Simulation summary

compound, symmetry, system, method, remark, cell volume per atom [Å³/atom], experiment
Ca4NiPd3Zn2, C2, -, PET-OMat-S (machine-learned potential), -, 21.2, -
ordered Ta0.5Nb0.5Se4, "P422, #89", -, AM05, -, 22.3, -
NaCl3, "R-3m, #166", -, r2SCAN meta-GGA, -, 28.3, -
ordered Sr0.5Ca0.5AgAs0.5P0.5, "P-3m1, #164", -, N12, -, 21.8, -
La4Ir3Ge, "Pmm2, #25", at 3 GPa, PET-OMAD-S (machine-learned potential), doubtful: it relaxed to a cell whose proportions differ from the given one's by over 8%, 23.5, -
ordered Y3Sc0.5In0.5N4, "C2/m, #12", -1% biaxial strain parallel to (001), r2SCAN meta-GGA, -, 13.8, -
CuMg2GaTe4, "I-42m, #121", -, vdW-DF-cx, -, 30.7, -
V3GaC2, "P63/mmc, #194", -, PET-OMat-S (machine-learned potential), -, 11.1, -
Ga3AsBi2, "P4/mmm, #123", -, N12, -, 22.1, -
Co, "Cmcm, #63", NM calculation, GGA-PBEsol, -, 10.0, Co (Fm-3m): volume 11.17 Å³/atom (diffraction)
MnN, "I4/mmm, #139", -1% biaxial strain parallel to (001), r2SCAN meta-GGA, -, 9.0, -
TaHf2S2Se4, P3m1, -, rev-vdW-DF2, -, 22.8, -
Rb3TaTe4, "I-43m, #217", -, SevenNet-0 (machine-learned potential), -, 42.1, -
HfRu2Cu, "P4/mmm, #123", at 4 GPa, GGA-PBEsol, -, 14.1, -
Ba2GaO3Br, "P4/nmm, #129", at 3 GPa, HSE06 hybrid DFT, -, 17.9, -
Pt7Cu, Fm-3m, -2% uniaxial strain along [111], GFN1-xTB (tight binding), -, 16.8, unstrained Pt7Cu (Fm-3m): volume 14.77 Å³/atom (diffraction)
tetragonal perovskite BaTiO3, -, -, MACE-MPA-0 (machine-learned potential), -, 13.4, volume 12.86 Å³/atom (diffraction)
Pb3Mg3S2Se4, "P-3m1, #164", -, GGA-PBEsol, -, 23.4, -
L10 PtFe, -, -, MACE-MPA-0 (machine-learned potential), not the ground state, 14.1, volume 13.70 Å³/atom (diffraction)
BaVMnP2, "C2, #5", -, MACE-MPA-0 (machine-learned potential), -, 19.8, -
TiMo2, "Fd-3m, #227", -, r2SCAN meta-GGA, -, 16.8, -
Fe3Ni7, "C2/m, #12", +3% biaxial strain parallel to (001), MEAM (force field), -, 11.7, -
Rb2CdGeTe4, I-42m, -, PET-OMAD-S (machine-learned potential), -, 34.2, -
ordered In0.75Ga0.25P0.25As0.75, "Cm, #8", -2% biaxial strain parallel to (001), r2SCAN meta-GGA, -, 25.7, -